Calculations on Mn2SiO4 (space group Pnma) with revTPSS yield a mean atomic volume of 12 Å³ per atom. Measurements on it find a volume of 11.62 Å³/atom (diffraction).